Computed values

formula & symmetry & method & result & experiment \\
\hline
Co$_3$GeZr$_2$ & P6$_3$/mmc & DFT (r2SCAN) & Ge 4p electron count per atom (filled states) 3.2; Ge 4p-band center vs. E$_F$ (occupied states) -3.98 eV & - \\
As$_4$CaCu$_6$K$_2$O$_{18}$ & C2 & hybrid DFT (HSE06) & calculated E$_g$ (direct) 3.54 eV & - \\
Ra2NiPoO6 & R-3m & r²SCAN+U & electron effective mass m* 0.49 m0 & - \\
In$_4$La$_3$Rh$_2$ & P$\bar{6}$ & DFT (r2SCAN) & principal component of the electric field gradient at the lanthanum site 4.37 ×10²¹ V/m²; La-site field-gradient asymmetry parameter 0.35; unsigned quadrupole coupling constant (QCC) of La 21.8 MHz; highest nuclear quadrupole resonance frequency of lanthanum 4.61 MHz & - \\
FeO$_9$P$_3$Rb & P1 & r²SCAN+U shifted to the HSE06 gap & refractive index at 64° from [001] at a wavelength of 589 nm 1.54; n (λ = 589 nm, E at 35° to a) 1.55; refractive index at 26° from [001] at a wavelength of 589 nm 1.55 & - \\
As$_4$Pd$_5$Sr$_2$ & Fmmm & DFT (r2SCAN) & ε$_2$^inter(0.5 eV) 42; ε$_2$^inter(0.75 eV) 38; ε$_2$^inter(1 eV) 35; ε$_2$^inter(1.25 eV) 28; ε$_2$^inter(1.5 eV) 18; ε$_2$^inter(2 eV) 14 & - \\
Cl$_6$CsNaV & C2 & r²SCAN+U+rVV10 shifted to the HSE06 gap & calculated absorption onset relative to the band gap 0.12 eV; direct absorption onset at α = 10 μm⁻¹ 3.31 eV; α at 589 nm (direct transitions only) 0.00 per μm; photovoltaic efficiency limit of a 0.5 μm film from direct optical transitions 7.7 % & - \\
AuPd$_8$Ti$_2$ & C2/m & DFT (r2SCAN) & 400–700 nm absorption cross section per volume of a sphere in water in the small-particle limit 11 μm²/μm³; 700–1350 nm absorption cross section per volume of a sphere in water in the small-particle limit 3.7 μm²/μm³ & - \\
Li2InCrO4 & I-4m2 & r²SCAN+U & first-neighbor distance r(Cr–O) 1.99 Å; first-neighbor distance r(Li–O) 2.07 Å; first-neighbor distance r(In–O) 2.09 Å & - \\
In$_2$CrGeSe$_6$ & C2/c & r²SCAN+rVV10 & effective electron mass at 19° to the a direction 1.4 m0; m$_e$*[010] 1.7 m0; electron effective mass at 19° from the normal to the ab plane 2.2 m0 & - \\
Hg3BeS4 & I-42m & DFT (r2SCAN) & elastic tensor component C$_{11}$ 86.5 GPa; elastic tensor component C$_{12}$ 57.5 GPa; elastic tensor component C$_{13}$ 57.5 GPa; elastic tensor component C$_{33}$ 83.8 GPa; elastic tensor component C$_{44}$ 28.9 GPa; elastic tensor component C$_{66}$ 33.5 GPa & - \\
Al$_{11}$CaMn & C2/m & DFT (r2SCAN) & slope of ln(magnetic moment) vs. ln(volume) 2.11; K 75.3 GPa & - \\
Ge$_5$Ru$_3$Tb$_2$ & Ibam & DFT (r2SCAN) & density of states at the Fermi level 0.14 per eV per atom & - \\
As$_2$Hf$_2$O$_9$ & C2/m & DFT (r2SCAN) & ΔH$_f$ -2.5 eV atom⁻¹ & - \\
InTi$_3$ & Pm$\bar{3}$m & r²SCAN + spin-orbit coupling & magnetic polarization J (spin only) 0.73 T & - \\
Ag$_2$LaSe$_4$Sn & P2/m & r²SCAN+rVV10 & N(E$_F$) with SOC 0.19 per eV per atom & - \\
Ga$_4$Ti$_3$Zn & Pmna & DFT (r2SCAN) & mean Bader charge on titanium atoms 1.04 e; mean Bader charge on zinc atoms -0.29 e; mean Bader charge on gallium atoms -0.70 e & - \\
TiCo6As4 & P-6m2 & DFT (r2SCAN) & calculated bandgap 0.0 eV & - \\
C$_2$LaMnRu & I$\bar{4}$m2 & DFT (r2SCAN) & ΔH$_f$ -0.1 eV atom⁻¹ & - \\
IrSrZn$_3$ & P4/nmm & DFT (r2SCAN) & average QTAIM atomic volume of Sr 19.7 Å^3; average QTAIM atomic volume of Ir 27.6 Å^3; average QTAIM atomic volume of Zn 18.8 Å^3 & - \\
Al$_3$Ge$_2$NiY$_3$ & P$\bar{6}$2m & DFT (r2SCAN) & average QTAIM atomic volume of Y 15.7 Å^3; average QTAIM atomic volume of Ni 23.7 Å^3; average QTAIM atomic volume of Al 14.5 Å^3; average QTAIM atomic volume of Ge 29.6 Å^3 & - \\
C7H8ClNO6 & P-1 & r²SCAN+rVV10 & mean Bader charge on carbon atoms 0.27 e; mean Bader charge on hydrogen atoms 0.33 e; mean Bader charge on oxygen atoms -1.12 e; mean Bader charge on nitrogen atoms -1.17 e; mean Bader charge on chlorine atoms 3.34 e & - \\
face-centered cubic cobalt & - & DFT (r2SCAN) & volume 11 Å³ per atom & volume = 11.13 Å³/atom (diffraction) \\
Al$_2$HfNb$_2$ & P4/mbm & DFT (r2SCAN) & real relative permittivity (n² − k²) at 633 nm 7.2; ε$_2$ at 633 nm 16 & - \\
GaPdU & P$\bar{6}$2m & DFT (r2SCAN) & ρ$_{calc}$ 11.5 g/cm3 & - \\
BaHI$_3$O$_9$ & P2$_1$/c & DFT (r2SCAN) & m$_h$* normal to the bc plane 3.5 m0; effective hole mass parallel to b 4.2 m0; hole mass parallel to the c-axis 12 m0 & - \\
BiCMg$_2$Y & P4/mmm & DFT (r2SCAN) & ε$_2$^inter(0.5 eV) 5.7; ε$_2$^inter(0.75 eV) 3.8; ε$_2$^inter(1 eV) 6.3; ε$_2$^inter(1.25 eV) 9.0; ε$_2$^inter(1.5 eV) 12; ε$_2$^inter(2 eV) 19 & - \\
In$_3$Sr$_2$Zn & Cm & DFT (r2SCAN) & 400–700 nm absorption cross section per volume of a sphere in water in the small-particle limit 13 μm²/μm³; 700–1350 nm absorption cross section per volume of a sphere in water in the small-particle limit 4.4 μm²/μm³ & - \\
MnO$_6$PaPb & C2 & DFT (r2SCAN) & ΔE$_{hull}$ 180 meV/atom; E$_{coh}$ 5.60 eV atom⁻¹; ρ$_{calc}$ 8.26 g/cm3; ΔE$_f$ with SOC -2.308 eV atom⁻¹ & - \\
C$_{10}$H$_{13}$NOS & P$\bar{1}$ & r²SCAN+rVV10 shifted to the HSE06 gap & direct absorption onset at α = 1 μm⁻¹ 4.02 eV; calculated absorption onset relative to the band gap 0.08 eV; direct absorption onset at α = 10 μm⁻¹ 4.02 eV; α at 589 nm (direct transitions only) 0.00 per μm; photovoltaic efficiency limit of a 0.5 μm film from direct optical transitions 0.0 % & - \\
MgAuIn & P-62m & DFT (r2SCAN) & L* 85; color coordinate a* 0.00; CIELAB yellow-blue coordinate b* -4; chroma in the CIE L*a*b* colour space 4 & - \\
ScNiRhSi2 & I-4m2 & DFT (r2SCAN) & L* 77; color coordinate a* 3; CIELAB yellow-blue coordinate b* 8; chroma in the CIE L*a*b* colour space 8 & - \\